Simulation summary

CdMg$_{2}$Se$_{2}$Te$_{4}$Zn$_{3}$ (C2)
functional: DFT-PBEsol
V/N: 28.4 Å3/atom

HgSSn (P3m1)
functional: MS0
remark: doubtful: the gap is so narrow that the bands may be inverted
electron effective mass: 0.25 m_0

AgAuS (P21/m), -1% biaxial strain in the (100) plane
functional: HSE06+D3(BJ)
V/N: 21.2 Å3/atom

germania (GeO$_{2}$) (Pna2$_{1}$), -1% uniaxial strain along [100]
functional: DFT (r2SCAN)
static dielectric constant: 5.1
measured: unstrained GeO2 (P42/mnm): static permittivity 14.5 (single crystal, in the basal plane, infrared reflectance)

BaCuSe$_{3}$Y (Cmcm)
functional: PET-MAD-S 1.6 (machine-learned potential)
V/N: 26.0 Å3/atom

Au$_{2}$P$_{2}$SSe$_{3}$ (P1)
functional: rVV10
V/N: 24.1 Å3/atom

As$_{3}$Be$_{4}$Na (R$\bar{3}$m)
functional: r2SCAN+rVV10
electron effective mass: 0.32 m_0

RhNiCuAl3 (Amm2)
functional: DFT (r2SCAN)
DOS within ~0.2 eV of E$_{F}$: 0.342 states/eV per atom
direction-averaged Drude plasma frequency: 5.702 eV
orientationally averaged ρλ figure of merit: 11.16 10⁻¹⁶ Ω m²

C49 hafnium disilicide, +1.5% biaxial strain in the (010) plane
functional: r2SCAN+rVV10+SOC
V/N: 16.3 Å3/atom
measured: unstrained HfSi2 (Cmcm): volume 16.23 Å³/atom (diffraction)

Nb$_{3}$Si$_{4}$Ti$_{3}$ (Amm2)
functional: hybrid DFT (HSE06)
computed band gap: 0.00 eV

Ir$_{7}$Ti (Fm$\bar{3}$m)
functional: hybrid DFT (HSE06)
remark: without LO-TO splitting
highest optical phonon frequency at Γ: 219 cm-1

In5GaAlAsSb6 (Cm)
functional: PET-MAD-S 1.6 (machine-learned potential)
polycrystalline P-wave velocity: 3.758 km/s
transverse sound velocity v$_{t}$ of the polycrystalline aggregate: 2.063 km/s
θ$_{D}$^el: 215.4 K